## BC2As (Pmm2)
PET-MAD-S 1.6 (machine-learned potential) results
volume: 9.1 Å^3/atom

## PdNi3GeSi3 (No. 6)
DFT (PBEsol) results
volume: 12.9 Å^3/atom

## WMoO6 (No. 99), at 4.5 GPa
DFT-LDA results
volume: 13.3 Å^3/atom

## Li2FeS3 (No. 8)
DFT (PBEsol) results
volume: 18.3 Å^3/atom

## GePbCSn (No. 156)
DFT (PBE) results
volume: 23.4 Å^3/atom

## silver aluminum telluride (AgAlTe2) (No. 122), +1.5% uniaxial strain along [100]
PET-OMAD-S (machine-learned potential) results
volume: 30.1 Å^3/atom
observed: unstrained AgAlTe2 (I-42d): volume 29.31 Å³/atom (diffraction)

## Zn3PAs (No. 67)
r2SCAN meta-GGA results
volume: 19.0 Å^3/atom

## beta-HgS (F-43m)
DFT (PBEsol) results
remark: doubtful
volume: 25.5 Å^3/atom
observed: volume 25.05 Å³/atom (diffraction)